{"formula": "ZrAlN", "sg": "#157", "case": "on the lattice of TiAlN", "xc": "GGA-PBE", "average nearest-neighbor distance [Å]": 2.027, "mean Zr-site bond distance (CN = 3) [Å]": 2.269}
{"formula": "Zn2SeTe", "sg": "#115", "xc": "r2SCAN meta-GGA", "atomic volume [Å³/atom]": 25}
{"formula": "FeNi2TeO6", "sg": "#146", "case": "+2% biaxial strain in the (0001) plane", "xc": "GGA-PBE", "remark": "not the ground state", "mean in-plane stress (negative in compression) [GPa]": 5.665}
{"formula": "CuPt-ordered GaAlAs2", "sg": "R3m", "xc": "PBE+D3", "ΔE_f [eV atom⁻¹]": -0.4}
{"formula": "Sc2GaN3", "sg": "Immm", "case": "on the lattice of Sc2InN3", "xc": "MACE-MPA-0 (machine-learned potential)", "remark": "without LO-TO splitting", "ω_max(Γ) [cm^-1]": 499}
{"formula": "Pt3S3Te2Se", "case": "free-standing 2D crystal", "xc": "GGA-PBE", "calculated E_g^dir [eV]": 1.218}
{"formula": "Fe9CoPtPd", "sg": "#6", "case": "-1.6% uniaxial strain along [001]", "xc": "GGA-PBEsol", "maximum first-shell Pd–neighbour separation r_max [Å]": 2.968, "mean transverse normal strain [%]": 0.658}
{"formula": "bcc vanadium", "xc": "GGA-PBEsol", "atomic volume [Å³/atom]": 13, "observed": "volume = 13.86 Å³/atom (diffraction)"}
{"formula": "SrCuGaP2", "sg": "I-4m2", "xc": "PET-OMat-S (machine-learned potential)", "remark": "without LO-TO splitting", "ω_max(Γ) [cm^-1]": 292}
{"formula": "CuIn2Te4", "sg": "#82", "case": "+1% biaxial strain in the (100) plane", "xc": "GGA-PBEsol", "atomic volume [Å³/atom]": 31}
{"formula": "TeN2", "sg": "#194", "case": "on the lattice of WN2", "xc": "GGA-PBE", "min. optical phonon freq. at Γ (imag. as negative) [cm^-1]": -132.1}
{"formula": "Co3NiIn2", "sg": "#38", "xc": "GGA-PBE", "mean density of states in a window of roughly ±0.2 eV centred on E_F [states/eV per atom]": 1.321, "spin polarisation in the vicinity of the Fermi level [%]": -65.17, "largest atomic spin magnetic moment [μB]": 1.471}
{"formula": "potassium cobalt trifluoride (KCoF3)", "sg": "#123", "case": "at 1.5 GPa", "xc": "GGA-PBEsol", "atomic volume [Å³/atom]": 13, "observed": "KCoF3 (Pm-3m) at ambient pressure: volume = 13.49 Å³/atom (diffraction)"}
{"formula": "2H β-gallium(II) selenide", "xc": "vdW-DF-C09", "relative total energy (P63mc phase taken as zero) [meV atom⁻¹]": 1.10}
{"formula": "Nb4P2O", "sg": "#187", "xc": "GGA-PBEsol", "cell parameter a [Å]": 3.472, "c-axis length [Å]": 10.30, "theoretical density [g/cm^3]": 6.941, "average nearest-neighbor distance [Å]": 2.256, "minimum first-shell distance around O [Å]": 2.005, "maximum first-shell O–neighbour separation r_max [Å]": 2.146}
{"formula": "Ru2NiGe2Si", "sg": "P3m1", "case": "at 6 GPa", "xc": "GGA-PBEsol", "calculated E_g [eV]": 0.0}